When NbRbCsCl<sub>4</sub>Br<sub>2</sub> (I-4m2) (ε_[001] = -3%, uniaxial) is calculated with LDA, the density of states within about 0.2 eV of the Fermi level is 1.151 states/eV per atom.
When PbV<sub>4</sub>C<sub>2</sub>As (P-6m2) (at the lattice parameters of V<sub>4</sub>GaC<sub>2</sub>As) is calculated with r2SCAN, the density of states within about 0.2 eV of the Fermi level is 0.591 states/eV per atom, the shear modulus (Hill average) is 123.5 GPa, the Young's modulus (Hill average) is 320.1 GPa, the elastic constant C11 is 408.3 GPa, the elastic constant C12 is 166.8 GPa and the elastic constant C13 is 200.8 GPa.
We ran PBEsol on the Mg-Pd-Ag compound Mg<sub>4</sub>PdAg<sub>2</sub> (R-3m) and found that its density of states within about 0.2 eV of the Fermi level is 0.355 states/eV per atom, its shear modulus (Hill average) is 28.06 GPa, its Young's modulus (Hill average) is 73.56 GPa, its elastic constant C11 is 106.7 GPa, its elastic constant C12 is 52.24 GPa and its elastic constant C13 is 42.07 GPa.
We ran r²SCAN+D3(BJ) on the niobium molybdenum sulfide NbMoS<sub>4</sub> (R3m) (+1.5% shear deformation between [11-20] and [1-100]) and found that its density of states within about 0.2 eV of the Fermi level is 0.439 states/eV per atom, its energy relative to the unstrained cell is 0.922 meV/atom and its shear stress is 1.072 GPa.
When the vanadium chromium nitride V<sub>2</sub>CrN (P6<sub>3</sub>/mmc) is calculated with PBEsol, the density of states within about 0.2 eV of the Fermi level is 1.063 states/eV per atom.
When anti-CdI2-type Ti2O (P-3m1) (-0.5% uniaxial strain along [0001]) is calculated with PBEsol, the density of states within about 0.2 eV of the Fermi level is 0.361 states/eV per atom, the mean Fermi velocity is 3.690 10⁵ m/s, the energy relative to the unstrained cell is 0.274 meV/atom and the uniaxial stress, positive in tension is -1.459 GPa.
When the vanadium telluride VTe<sub>2</sub> (Pnnm) (at the lattice parameters of MnTe<sub>2</sub>) is calculated with v2-sregTM, the density of states within about 0.2 eV of the Fermi level is 0.606 states/eV per atom and the largest spin moment on one atom is 1.084 μB.
We ran LDA (VWN) on Pd6IrPt (P4/mmm) and found that its density of states within about 0.2 eV of the Fermi level is 1.744 states/eV per atom.
When the Ru-Pt compound Ru<sub>7</sub>Pt (P-6m2) is calculated with r²SCAN+rVV10, the density of states within about 0.2 eV of the Fermi level is 0.833 states/eV per atom.
We ran HSE06 on CdAu2Ga (P63/mmc) and found that its density of states within about 0.2 eV of the Fermi level is 0.167 states/eV per atom.
When Cd4Sb2Se (I4/mmm) is calculated with HSEsol+SOC, the density of states within about 0.2 eV of the Fermi level is 0.312 states/eV per atom.
We ran LDA on the lithium manganese arsenide LiMnAs (P4/nmm) (remark: not the ground state) and found that its density of states within about 0.2 eV of the Fermi level is 0.534 states/eV per atom, its spin polarisation near the Fermi level is -49.26 %, its largest spin moment on one atom is 2.518 μB, its magnetocrystalline anisotropy (positive for an easy axis) is -0.132 meV/atom, its magnetocrystalline anisotropy per volume (positive for an easy axis) is -1.589 MJ/m³ and its orbital moment of the most magnetic element is 0.034 μB. Measurements on LiMnAs (tetragonal, antiferromagnetic, P4/nmm) find an ordered moment of 3.72 μB (for Mn, 1.6 K, neutron powder diffraction).
We ran TPSS on V4Mo3Ru (P4/mmm) and found that its density of states within about 0.2 eV of the Fermi level is 0.628 states/eV per atom.
When the Ca-Co-Ni-Pb compound CaCoNiPb<sub>2</sub> (P4<sub>2</sub>/mmc) is calculated with HSE06, the density of states within about 0.2 eV of the Fermi level is 0.412 states/eV per atom, the spin polarisation near the Fermi level is -2.23 % and the largest spin moment on one atom is 1.942 μB.
When WNbCN (Pm) is calculated with r2SCAN, the density of states within about 0.2 eV of the Fermi level is 0.291 states/eV per atom.
We ran r2SCAN on Ir2PtCu (P4/mmm) and found that its density of states within about 0.2 eV of the Fermi level is 1.046 states/eV per atom and its mean Fermi velocity is 3.969 10⁵ m/s.
When the Ta-Rh-Co-Zn compound TaRhCoZn (I-4m2) is calculated with rSCAN, the density of states within about 0.2 eV of the Fermi level is 0.343 states/eV per atom and the mean Fermi velocity is 5.448 10⁵ m/s.
We ran OFR2 on ScSb (P4/mmm) and found that its density of states within about 0.2 eV of the Fermi level is 1.222 states/eV per atom and its mean Fermi velocity is 3.049 10⁵ m/s.
When the niobium boride Nb<sub>3</sub>B<sub>2</sub> (P4/mbm) is calculated with r²SCAN+SOC, the density of states within about 0.2 eV of the Fermi level is 0.269 states/eV per atom.
We ran PBEsol on Au<sub>6</sub>Ba<sub>2</sub>SiGe (P4mm) (2 GPa) (remark: doubtful: the k-mesh, or the interpolation on it, may be too coarse) and found that its density of states within about 0.2 eV of the Fermi level is 0.435 states/eV per atom.
When the Ir-Co-Ni-Al compound IrCoNi<sub>2</sub>Al<sub>4</sub> (Amm2) is calculated with OFR2, the density of states within about 0.2 eV of the Fermi level is 0.394 states/eV per atom, the spin polarisation near the Fermi level is -6.92 % and the largest spin moment on one atom is 0.654 μB.
When MgIn2S3 (P-3m1) is calculated with HSE06, the density of states within about 0.2 eV of the Fermi level is 0.277 states/eV per atom.
When Sc3CoSn3Ge2 (P-62m) is calculated with PBEsol, the density of states within about 0.2 eV of the Fermi level is 0.847 states/eV per atom.
We ran HLE17 on the La-Zn-Al compound LaZn<sub>3</sub>Al (I4mm) (ε = +1.6% along [110], all other strain components zero) and found that its density of states within about 0.2 eV of the Fermi level is 0.673 states/eV per atom.